orthorhombic NbW3S4Se4 (space group #44) by r²SCAN+D3(BJ) => mean atomic volume 19.6 Å³ per atom
Ti2NbVSi4 (space group Pmmm), -3% biaxial strain in the (010) plane by r2SCAN => mean atomic volume 13.9 Å³ per atom
orthorhombic Sr2Ta2O7 (strontium pyrotantalate) (space group #36), uniaxial strain ε = -0.75% along [010] by PBEsol => mean atomic volume 13.9 Å³ per atom [measured: unstrained Sr2Ta2O7 (Cmc21): volume = 13.84 Å³/atom (diffraction)]
Ge2TeS3 (space group C2), -0.5% uniaxial strain along [010] by revTPSS => mean atomic volume 25.2 Å³ per atom
tetragonal ZrHg2Sb (space group #119), biaxial ε∥ = -2.4%, (001) plane by PBEsol => mean atomic volume 21.1 Å³ per atom
monoclinic ZnBi2O4 (space group #12) by HSE06 => mean atomic volume 16.2 Å³ per atom
tetragonal AuGaS2 (space group #122) by PBEsol (remark: doubtful) => mean atomic volume 20.7 Å³ per atom
hexagonal HfPdNiAl (space group #186) by SevenNet-0 (machine-learned potential) => mean atomic volume 15.8 Å³ per atom